Calculated properties

| Crystal | Space group | Case | Method | Remark | Result | observed |
|---|---|---|---|---|---|---|
| Zn2Ge2P2SbAs | P1 | +0.8% biaxial strain in the (001) plane | r2SCAN+D3(BJ)-ATM | - | mean atomic volume 22.4 Å^3/atom | - |
| tetragonal MgSc₂ZrO | No. 123 | - | HSE06 | - | lowest optical-branch frequency at the BZ center (negative for an imaginary mode) 196.1 cm⁻¹ | - |
| hexagonal TiW₂N₃ | No. 186 | - | HSE06 | - | computed bandgap 0.00 eV | - |
| monoclinic ScCl₂Br | No. 12 | - | MS0 | doubtful: it includes the strain energy of another functional's geometry | heat of formation -2.20 eV/atom | - |
| tetragonal InGa₅Sb₆ | No. 115 | - | r2SCAN | without LO-TO splitting | highest phonon wavenumber at q = 0 (without LO–TO splitting) 225 cm⁻¹ | - |
| tetragonal AgH₄MoNSe₄ | No. 82 | - | MS2 | - | computed lowest direct bandgap 1.371 eV | - |
| tetragonal HfCo₂Cu | No. 123 | - | LDA | without LO-TO splitting | highest phonon wavenumber at q = 0 (without LO–TO splitting) 256 cm⁻¹ | - |
| ε-InSe | No. 187 | - | rev-vdW-DF2 | - | lowest optical-branch frequency at the BZ center (negative for an imaginary mode) 13.67 cm⁻¹; average κL at 300 K 6.373 W/(m·K); phonon thermal conductivity perpendicular to the c-axis at 300 K 8.926 W/(m·K); directionally averaged lattice thermal conductivity at 300 K without isotope scattering 6.487 W/(m·K) | InSe (γ, R3m): thermal conductivity 8.5 W/(m K) (in the basal plane), thermal conductivity 10.42 W/(m K) (in the basal plane) |
| cubic Cs₂RbIrO₆ | No. 225 | - | r2SCAN | - | lowest optical-branch frequency at the BZ center (negative for an imaginary mode) 50.83 cm⁻¹ | - |
| RuAuBi2O6 | R3 | - | r2SCAN | doubtful | heat of formation -0.90 eV/atom | - |
| B1 AlN | - | under biaxial strain of -1.5% in the (111) plane, other dimensions fixed | PBEsol | - | E_strain 8.933 meV atom⁻¹; average in-plane stress (tensile positive) -11.74 GPa | - |
| cubic TaCr₂ | No. 227 | uniaxially strained by -1% along [111] | HSE06 | - | mean atomic volume 13.4 Å^3/atom | unstrained TaCr2 (P63/mmc): volume 14.11 Å³/atom (diffraction) |
| cubic Ra₂LaMoO₆ | No. 225 | - | PBEsol | without LO-TO splitting | highest phonon wavenumber at q = 0 (without LO–TO splitting) 751 cm⁻¹ | - |
| tetragonal CaZnSn | No. 129 | - | SCAN+rVV10 | - | density of states within about 0.2 eV of the Fermi energy 0.173 states/eV per atom | - |
| ReSn4 | I4/mmm | - | optPBE-vdW | - | density of states within about 0.4 eV of the Fermi energy 0.566 states/eV per atom | - |
| rhombohedral ZrTeHBr | No. 160 | - | LDA | - | K0 42 GPa | - |
| Ca2ZrSnN4 | P2/m | at 6 GPa | MACE-MPA-0 (machine-learned potential) | - | mean atomic volume 13.0 Å^3/atom | - |
| NaCuS | F-43m | - | PET-MAD-S 1.6+D3(BJ) (machine-learned potential) | doubtful: the cell is unstable against strain in DFT | C11 98.31 GPa; C12 33.34 GPa; C44 -57.45 GPa | - |
| rhombohedral Sb₂Se₂Te | No. 166 | uniaxially strained by -3% along [112̄0] | LDA | - | lowest optical-branch frequency at the BZ center (negative for an imaginary mode) 58.91 cm⁻¹ | - |
| ScAlO3 | P21/m | +3% biaxial strain in the (100) plane | PBEsol | - | static k value 11.3 | - |
| ZrSi2-type HfSi₂ | - | +0.5% (010) biaxial strain | r2SCAN | - | density of states within about 0.2 eV of the Fermi energy 0.231 states/eV per atom; E_strain 0.746 meV atom⁻¹; average in-plane stress (tensile positive) 1.485 GPa | - |
| orthorhombic Ga₂B₃As₃Sb₂ | No. 44 | - | PET-MAD-S 1.6 (machine-learned potential) | without LO-TO splitting | highest phonon wavenumber at q = 0 (without LO–TO splitting) 623 cm⁻¹ | - |
| trigonal Zr₃NbSi₂C₂ | No. 156 | - | HSEsol | - | computed bandgap 0.00 eV | - |
| hexagonal CsY₂TlSe₄ | No. 187 | - | HSE06 | - | computed bandgap 2.33 eV | - |